HSE gives β-magnesium pyrovanadate (-1% biaxial strain in the (010) plane) a computed smallest valence-to-conduction band gap at the same k-point of 4.328 eV.

HSE gives monoclinic AlB2N3 (space group No. 8) (at 10 GPa) a computed smallest valence-to-conduction band gap at the same k-point of 4.565 eV.

SevenNet-0 (machine-learned potential) predicts that tetragonal YMn2GeSi (space group No. 107) (remark: without LO-TO splitting) has a highest phonon wavenumber at q = 0 (without LO–TO splitting) of 339 cm-1.

HSE predicts that orthorhombic Ca3Te2Se (space group No. 71) has a bulk elastic modulus of 42 GPa.

r²SCAN gives trigonal LiRhS2 (space group No. 164) a minimum optical phonon frequency ω_min at the Γ point (imaginary modes negative) of 178.3 cm-1, a relative permittivity ε_r (electronic contribution, averaged over directions) of 11.67 and a long-wavelength index of refraction (isotropic average) of 3.416.

r²SCAN predicts that trigonal ordered Mg0.5Cd0.5S0.5Se0.5 (space group No. 156) has a computed smallest valence-to-conduction band gap at the same k-point of 1.762 eV.

r2SCAN+rVV10 predicts that Sn3Se2I2 (space group C2/m) (on the lattice of Sn3S2I2) (remark: without LO-TO splitting) has a highest phonon wavenumber at q = 0 (without LO–TO splitting) of 165 cm-1.

TM predicts that tetragonal MgAg2Se4 (space group No. 88) (remark: doubtful: the average over energy may be far from the value at the Fermi level itself, and can even change the other way) has a density of states N(E) averaged over approximately E_F ± 0.4 eV of 0.308 states/eV per atom.

GGA-PBEsol gives tetragonal Mn3FeNi2 (space group No. 123) (-1.5% biaxial strain in the (110) plane) (remark: without LO-TO splitting) a highest phonon wavenumber at q = 0 (without LO–TO splitting) of 300 cm-1.

SCAN+rVV10 predicts that monoclinic yttrium niobate has a computed VBM–CBM gap of 4.12 eV. Experimentally, it has a band gap of 4.56 eV (monoclinic fergusonite, powder, 300 K, diffuse reflectance).

r²SCAN predicts that hexagonal LaGaAl (space group No. 187) has a formation energy from the elements of -0.70 eV per atom.

r²SCAN predicts that triclinic CuInSiTe3Se (space group No. 1) (remark: without LO-TO splitting) has a highest phonon wavenumber at q = 0 (without LO–TO splitting) of 366 cm-1.

LDA+SOC gives orthorhombic RuCu2 (space group No. 63) (remark: doubtful: it includes the strain energy of another functional's geometry) a formation energy from the elements of 0.30 eV per atom.

LDA predicts that tetragonal ordered Ge0.1Si0.9 (space group No. 82) (remark: doubtful: it includes the strain energy of another functional's geometry) has a formation energy from the elements of 0.01 eV per atom.

GGA-PBEsol predicts that tetragonal Ga3BN2P2 (space group No. 115) (remark: doubtful: the gap is so narrow that the bands may be inverted) has an effective mass of electrons of 0.13 m₀.

GGA-PBEsol gives trigonal magnesium sulfide (space group No. 156) an ε(0) of 6.7. Measurements on MgS (rock salt, Fm-3m) find a static permittivity of 11.

r²SCAN predicts that In4PSb3 (space group R3m) (remark: without LO-TO splitting) has a highest phonon wavenumber at q = 0 (without LO–TO splitting) of 297 cm-1.

r²SCAN gives Cu2ScGaSe4 (space group I-42m) an atomic volume of 23.0 Å³/atom.

HSE gives MnP-type tungsten phosphide (space group No. 62) (+3% biaxial strain in the (001) plane) (remark: without LO-TO splitting) a highest phonon wavenumber at q = 0 (without LO–TO splitting) of 424 cm-1.

r²SCAN gives hexagonal lanthanum indate (space group No. 194) (-1% uniaxial strain along [11-20]) (remark: without LO-TO splitting) a highest phonon wavenumber at q = 0 (without LO–TO splitting) of 634 cm-1.

evGW@r2SCAN predicts that MgZn5S6 (space group P3m1) has a computed smallest valence-to-conduction band gap at the same k-point of 4.204 eV.

r²SCAN predicts that tetragonal Hf2WN3 (space group No. 139) has an atomic volume of 11.2 Å³/atom.

BLYP predicts that cubic Mg2PdAg (space group No. 225) has an atomic volume of 17.9 Å³/atom.

r²SCAN predicts that TiCoAuGa (space group I-4m2) (at 4 GPa) (remark: without LO-TO splitting) has a highest phonon wavenumber at q = 0 (without LO–TO splitting) of 257 cm-1.

BLYP gives cubic TaIrSi (space group No. 216) (remark: without LO-TO splitting) a highest phonon wavenumber at q = 0 (without LO–TO splitting) of 255 cm-1.

MACE-MPA-0+D3(BJ) (machine-learned potential) gives 2H-tungsten disulfide (-0.75% biaxial strain in the (0001) plane) a strain energy per atom of 2.062 meV atom⁻¹ and a mean in-plane normal stress in the tension-positive convention of -2.506 GPa.

HSE gives tetragonal AgSc4AlSe8 (space group No. 111) a computed VBM–CBM gap of 2.58 eV.

PET-OMAD-S (machine-learned potential) predicts that tetragonal Li2MgSnSe4 (space group No. 82) has a minimum optical phonon frequency ω_min at the Γ point (imaginary modes negative) of 62.27 cm-1.

r²SCAN predicts that KAl2NbO6 (space group R3) has an ε(0) of 12.9.

HSE predicts that Ca3Cd2Cu2As4 (space group P-3m1) has a computed smallest valence-to-conduction band gap at the same k-point of 0.945 eV.

DD-r2SCANH+SOC gives tetragonal FrCs4HBr4 (space group No. 87) (+1.5% uniaxial strain along [100]) a computed VBM–CBM gap of 5.51 eV.

GGA-PBEsol predicts that monoclinic lutetium oxyfluoride (space group No. 14) has a highest zone-center phonon frequency of the computed cell of 624.9 cm-1.